- MnP-type PtGe: DFT-PBEsol lattice parameter a 5.755 Å, b-axis lattice constant 3.696 Å, cell parameter along the c axis 6.087 Å [experiment: a = 5.75, b = 3.72, c = 6.11 Å (powder, X-ray diffraction, on the paper's own axes)]